DFT results

InGa3N2As2 [Pm] by SevenNet-l3i5 (machine-learned potential) -> ΔE$_{f}$ -0.07 eV per atom
H7 Re1 Sr3 [P6$_{3}$/mmc] by PBE -> effective mass of electrons 0.91 m0
rock-salt cesium fluoride by PBEsol -> mean atomic volume 26.4 Å^3/atom; vs measured: volume 27.11 Å³/atom (diffraction)
Al2 B3 N5 [Cm], (001) plane strained biaxially by -4.5% by PET-OMat-S (machine-learned potential) -> mean atomic volume 8.2 Å^3/atom
fergusonite yttrium niobate, uniaxially strained by +1.5% along [001] by HSE06@PBE -> calculated minimum vertical band gap 5.781 eV; vs measured: unstrained YNbO4 (monoclinic fergusonite, C2/c): band gap 4.55 eV (powder, UV-vis diffuse reflectance)
Zn$_{2}$SiO$_{4}$ (zinc silicate) [I-42d], (001) plane strained biaxially by +0.75% by PBE (remark: doubtful) -> directionally averaged hole effective mass (harmonic mean) 2.977 m0
wurtzite cadmium telluride, (0001) plane strained biaxially by -0.5% by SevenNet-0 (machine-learned potential) -> elastic strain energy 0.319 meV per atom, mean in-plane normal stress in the tension-positive convention -0.281 GPa
Al2 As5 Ga2 In1 [Cm], (001) plane strained biaxially by -1% by r²SCAN -> mean atomic volume 23.5 Å^3/atom
Cu2 Mg3 P2 S1 [P4/mmm] by PET-OMAD-S (machine-learned potential) -> lowest optical phonon frequency at Γ (imaginary shown as negative) 83.85 cm^-1
Al2 As1 In2 Sb3 [Pmm2] by PBE -> lowest optical phonon frequency at Γ (imaginary shown as negative) 41.23 cm^-1
Ge2 Ni7 Pt1 Si6 [Pm] by MACE-MPA-0 (machine-learned potential) -> mean atomic volume 12.9 Å^3/atom
double perovskite Ba$_{2}$ZnMoO$_{6}$ by SevenNet-0 (machine-learned potential) (remark: without LO-TO splitting) -> highest optical phonon frequency at Γ 757 cm^-1; vs measured: highest zone-centre phonon 785 cm⁻¹ (powder, Raman)